PET-OMat-S (machine-learned potential) predicts that ordered KCdCl₁.₅I₁.₅ (P4̄m2, #115) (remark: without LO-TO splitting) has a highest phonon wavenumber at q = 0 (without LO–TO splitting) of 251 cm⁻¹.
HSE06@PBE gives Sr₂PbZrO₆ (Fm3̄m, #225) a calculated smallest valence-to-conduction band gap at the same k-point of 4.473 eV.
PW91 gives molybdenum monophosphide (P6₃/mmc, #194) a calculated E_gap of 0.0 eV. As measured, MoP (P-6m2) has a band gap of 0 eV (a metal, no gap).
DFT-PBE gives wurtzite indium monoantimonide (remark: without LO-TO splitting) a highest phonon wavenumber at q = 0 (without LO–TO splitting) of 168 cm⁻¹. Experimentally, InSb (F-43m) has a highest zone-centre phonon of 184.8 cm⁻¹.
DFT-PBE gives ordered RbSr₀.₅Ba₀.₅Br₃ (P2₁/c, #14) a conduction-band effective mass of 0.38 m_e.
DFT-PBE predicts that LiI (Fm-3m) (remark: without LO-TO splitting) has a highest phonon wavenumber at q = 0 (without LO–TO splitting) of 118 cm⁻¹. In the lab, LiI (Fm-3m) shows a highest zone-centre phonon of 144 cm⁻¹ (film, far-infrared transmission).
DFT-PBE predicts that In₂GaSb₃ (I4̄m2, #119) has a formation energy of -0.1 eV atom⁻¹.
DFT-PBEsol predicts that RbScNb2O6 (I-42m) (on the lattice of RbScRu2O6) has a ⟨dNN⟩ of 2.043 Å and a ⟨d⟩ from the Nb site to its 6 NNs of 1.989 Å.